First-principles data

Compound; Space group; Functional; Volume [Å³/atom]; observed
CrC6O6 (chromium hexacarbonyl); Pnma; SCAN; 15.1; volume = 14.88 Å³/atom (11 K, diffraction)
AlB2-type scandium diboride; P6/mmm; vdW-DF-cx; 9.9; volume = 10.08 Å³/atom (diffraction)
perovskite terbium scandate; -; BLYP; 12.9; volume = 12.39 Å³/atom (diffraction)
Lu5Sn3; P63/mcm; LAK; 27.1; -
Bi2ZnB2O7; Pba2; PBE; 12.6; volume = 12.13 Å³/atom (293 K, diffraction)
AlB2-type manganese diboride; -; MS2; 7.7; volume = 7.92 Å³/atom (diffraction)
orthorhombic silver niobate; Pbcm; revTPSS; 12.2; volume = 12.15 Å³/atom (292 K, diffraction)
PbCl2-type thorium disulfide; Pnma; SCAN; 22.5; volume = 22.29 Å³/atom (diffraction)
orthorhombic perovskite neodymium gallate; -; BLYP; 12.4; volume = 11.44 Å³/atom (diffraction)
Ge2 Mn1 Na2 Se6; I4/mcm; B3LYP; 30.2; volume = 26.19 Å³/atom (153 K, diffraction)
H4B2O4 (tetrahydroxydiboron); P2_1/c; PBE+D3; 9.1; volume = 8.98 Å³/atom (273 K, diffraction)
Zr5Pb3; P63/mcm; LAK; 24.7; volume = 23.04 Å³/atom (diffraction)